Computed values

compound & space group & method & remark & result & expt. \\
\hline
TlV4O10 & C2/m & r2SCAN meta-GGA & the magnetic order is undecided & maximum magnetic moment on an individual atom 0.24 μ_B; μ_0M_s 0.00 T; magnitude of the spin polarization at the Fermi level 0.00 %; min(E_non-FM) − E_FM -1 meV per magnetic atom & - \\
Sc3C & P-3m1 & r²SCAN+rVV10 & the magnetic order is undecided & maximum magnetic moment on an individual atom 0.50 μ_B; μ_0M_s 0.08 T; magnitude of the spin polarization at the Fermi level 0.00 %; min(E_non-FM) − E_FM 1 meV per magnetic atom & - \\
GdTiO3 & Pnma & HSE06 hybrid DFT & - & maximum magnetic moment on an individual atom 6.86 μ_B; μ_0M_s 1.19 T; min(E_non-FM) − E_FM -15 meV per magnetic atom & saturation moment per atom = 1.2 μB (single crystal, magnetometry) \\
V7In8CoO32 & Fmm2, orthorhombic & r2SCAN meta-GGA & the magnetic order is undecided & maximum magnetic moment on an individual atom 2.26 μ_B; μ_0M_s 0.07 T; min(E_non-FM) − E_FM 0.0 meV per magnetic atom & - \\
RhSr23Ba8O32 & Pmmm, orthorhombic & PBE0 & the magnetic order is undecided & maximum magnetic moment on an individual atom 0.74 μ_B; μ_0M_s 0.01 T & - \\
ScCeSb & I4/mmm, tetragonal & r²SCAN+rVV10 & - & maximum magnetic moment on an individual atom 1.39 μ_B; μ_0M_s 0.40 T; magnitude of the spin polarization at the Fermi level 59 %; min(E_non-FM) − E_FM 37 meV per magnetic atom & - \\
Sc4CoZn3Ag8F28 & P-1, triclinic & r2SCAN meta-GGA & the magnetic order is undecided & maximum magnetic moment on an individual atom 2.60 μ_B; μ_0M_s 0.06 T; min(E_non-FM) − E_FM 0.0 meV per magnetic atom & - \\
RuZn3Cd8Te12 & P1, triclinic & r2SCAN meta-GGA & - & maximum magnetic moment on an individual atom 1.30 μ_B; μ_0M_s 0.00 T; min(E_non-FM) − E_FM -1 meV per magnetic atom & - \\